{"formula": "Ce2O2Te", "sg": "P-3m1", "xc": "LDA+U", "V/N [Å^3/atom]": 20.8, "measured": "Ce2O2Te (I4/mmm): volume 21.38 Å³/atom (diffraction)"}
{"formula": "ordered Pt5Sn0.5Ge0.5", "sg": "P-1", "xc": "HSE06", "DOS within ~0.4 eV of E_F [states/eV per atom]": 0.462}
{"formula": "NbAlO4", "sg": "F-43m", "case": "on the lattice of AlVO4", "xc": "GW (G0W0 from HSE06)", "calculated E_g (direct) [eV]": 7.833}
{"formula": "Al2MgO4 spinel", "case": "+1.6% uniaxial strain along [110]", "xc": "rigid-ion Morse (force field)", "strain energy per atom [meV/atom]": 1.583, "axial stress under uniaxial loading (tensile positive) [GPa]": 3.332}
{"formula": "Mg2Cd2STe2Se", "sg": "Amm2", "xc": "r2SCAN", "volumetric mass density [g/cm^3]": 4.448, "mean NN distance [Å]": 2.613, "a-axis length [Å]": 4.398, "lattice parameter b [Å]": 8.830, "c-axis length [Å]": 12.30, "average distance from Se to its 4 nearest neighbors [Å]": 2.635}
{"formula": "Ga2RhIn3", "sg": "Immm", "xc": "r2SCAN", "DOS within ~0.2 eV of E_F [states/eV per atom]": 0.394}
{"formula": "Mg3Ba2Si", "sg": "R-3m", "xc": "PBEsol", "room-temperature resistivity [μΩ-cm]": 53.8}
{"formula": "Ga3AlN4", "sg": "I-42m", "case": "+1.2% biaxial strain in the (001) plane", "xc": "r2SCAN", "lowest zone-center optical phonon frequency (negative if imaginary) [cm⁻¹]": 212.1, "average lattice thermal conductivity at room temperature [W/(m K)]": 110.0, "lattice thermal conductivity perpendicular to the c axis at room temperature [W/(m K)]": 111.6, "phonon thermal conductivity along the c-axis at room temperature [W/(m K)]": 106.9, "average lattice thermal conductivity of the isotopically pure crystal at room temperature [W/(m K)]": 119.5}
{"formula": "Pd3Al", "sg": "P63/mmc", "xc": "EAM (force field)", "V/N [Å^3/atom]": 15.3}
{"formula": "Bi2SrO4", "sg": "C2/m", "xc": "HSE06+D3(BJ)", "heat of formation [eV per atom]": -1.75}
{"formula": "Pt2RhSc", "sg": "P4/mmm", "case": "-2% uniaxial strain along [100]", "xc": "HSE06", "DOS within ~0.2 eV of E_F [states/eV per atom]": 0.590, "average Fermi velocity [10⁵ m/s]": 5.718, "strain energy per atom [meV/atom]": 4.424, "axial stress under uniaxial loading (tensile positive) [GPa]": -4.519}
{"formula": "InAg2O4", "sg": "I4_1/a", "xc": "r2SCAN", "lowest zone-center optical phonon frequency (negative if imaginary) [cm⁻¹]": 90.15}